DFT results

At the HSEsol level, the (110) surface of La4AgIn in P4/mmm (5.5 Å film) shows a theoretical electronic band gap of 0.0 eV.

At the r²SCAN+D3(BJ)-ATM level, the (010) surface of Sr2SiO4 in Fddd (5.1 Å film) shows a conduction band minimum below the vacuum level of 2.0 eV.

At the r2SCAN level, the (100) surface of In3Ga2AsSb4 in Imm2 (8.9 Å film) shows a theoretical direct band gap of 0.763 eV.

According to PBEsol, the (001) facet of Cu3NiPt2 in I4_1/amd, tetragonal (16.5 Å film) has an E_vac − EF of 5.4 eV.

According to HSE03, the (110) facet of Al5Sc4Ba in P4/mmm, tetragonal (9.8 Å film) (remark: doubtful: it includes the strain energy of another functional's geometry) has a specific surface energy of 1.0 J/m2.

At the HISS level, Ni2PdRhGe2 in P4mm, tetragonal shows a density of electronic states g(E) within roughly 0.4 eV on either side of the Fermi level of 0.264 states/eV per atom.

At the AM05 level, Ge-site Cd (site 2 of 3) in IrGe4 in P3_121, trigonal (1 in 24) (remark: doubtful: it includes the strain energy of another functional's geometry) shows a substitution energy of 1.0 eV.

According to r2SCAN, the (110) facet of Rh3MnTi4 in P4/mmm, tetragonal (6.3 Å film) has an E_vac − EF of 4.4 eV.

At the r²SCAN+rVV10 level, Co7InMn4Si4 in Immm, orthorhombic (close pair) shows a density of electronic states g(E) within roughly 0.4 eV on either side of the Fermi level of 0.260 states/eV per atom, a DOS spin polarization near EF of 45.11 %, a total spin magnetic moment of the cell of 44.17 Bohr magnetons and a max. atomic spin moment ms of 3.417 Bohr magnetons.

At the r2SCAN level, the (111) facet of L12 Al3Ti (6.8 Å film) shows a specific surface energy of 1.2 J/m2.

At the DSH level, VLuO4 in C2/c, monoclinic shows a theoretical widest DOS gap near the Fermi level EF of 5.621 eV and a theoretical energy of the lowest unoccupied state relative to the highest occupied state of 5.621 eV. In experiments on VLuO4 (I41/amd), the band gap is 3.8 eV (single crystal).

According to r2SCAN, BiK2Rb in Fm-3m, cubic has a cell parameter a of 8.688 Å.

According to HSE06, the (010) facet of Ag2GeSbS4 in Pmn2_1, orthorhombic (12.0 Å film) has a density of electronic states g(E) within roughly 0.2 eV on either side of the Fermi level of 0.118 states/eV per atom.

At the r2SCAN level, the (001) facet of Fe5Mn2 in P-1, triclinic (12.3 Å film) shows an E_vac − EF of 3.9 eV.

According to HSE06, Ag-site Cu in InZnAg2 in I4/mmm, tetragonal (1 in 16) has a substitution energy of 0.1 eV.

According to HISS, In-site Pb in a sheet of GaInSeTe (1 in 9) (remark: doubtful) has a conduction band minimum below the vacuum level of 4.3 eV.

At the PBEsol level, the (010) surface of ScZrGa4 in Imm2 (6.6 Å film) shows an E_vac − EF of 4.4 eV.

At the WC level, alpha-WO3 in P4/nmm, tetragonal shows a volume of 14 Å³ per atom. Measurements on it find a volume of 13.83 Å³/atom (diffraction).

According to r2SCAN, a neutral Ti-site vacancy (next to 4 Rh and 10 Ti) in RhTi2 in Cmcm, orthorhombic (36-atom cell, Ti-rich) has a defect formation enthalpy ΔHf of 2.2 eV.

According to HSE06, the (110) facet of AlWNbTi in F-43m, cubic (11.2 Å film) (remark: doubtful: it includes the strain energy of another functional's geometry) has a specific surface energy of 2.4 J/m2.

At the mBEEF level, Au substituting for Hg in K2HgSnSe4 in I-42m (1 in 4) shows a total spin magnetic moment of the cell of 0.999 Bohr magnetons and a max. atomic spin moment ms of 0.238 Bohr magnetons.

According to r2SCAN, the (100) facet of CuGdOSe in P4/nmm, tetragonal (7.8 Å film) has a max. atomic spin moment ms of 6.752 Bohr magnetons.

At the LDA level, a neutral Zn-site vacancy in Zn2CdMg2O5 in C2, monoclinic (30-atom cell, from the pure elements) (remark: doubtful: it includes the strain energy of another functional's geometry) shows a defect formation enthalpy ΔHf of 6.5 eV.

At the HSE06 level, BiSbV2O8 in I-4, tetragonal shows a theoretical electronic band gap of 2.8 eV.